With isotropic Eliashberg theory in PBEsol, we obtain for Ta2Al4C5 (space group R-3m) a Tc (isotropic Migdal–Eliashberg) of 3.4 K.
With isotropic Eliashberg theory in r2SCAN, we obtain for Mg6Al7 (space group R-3m) a Tc (isotropic Migdal–Eliashberg) of 0.4 K.
With isotropic Eliashberg theory in r2SCAN, we obtain for hexagonal NbSi2 a Tc (isotropic Migdal–Eliashberg) of 0.2 K. Experiment gives it a superconducting temperature of 0.13 K.
With isotropic Eliashberg theory in r2SCAN, we obtain for Sc2SeS (space group R-3m) a Tc (isotropic Migdal–Eliashberg) of 1.2 K.
With isotropic Eliashberg theory in r2SCAN, we obtain for Ti4ZnGa5 (space group P4/m) a Tc (isotropic Migdal–Eliashberg) of 0.0 K.
With isotropic Eliashberg theory in r2SCAN, we obtain for Er2Ni2Cd (space group P4/mbm) a Tc (isotropic Migdal–Eliashberg) of 1.0 K.
With isotropic Eliashberg theory in r2SCAN, we obtain for Li3YIn4 (space group R-3m) a Tc (isotropic Migdal–Eliashberg) of 3.6 K.
With isotropic Eliashberg theory in r2SCAN, we obtain for Hf4ZrC5 (space group I4/m) a Tc (isotropic Migdal–Eliashberg) of 0.0 K.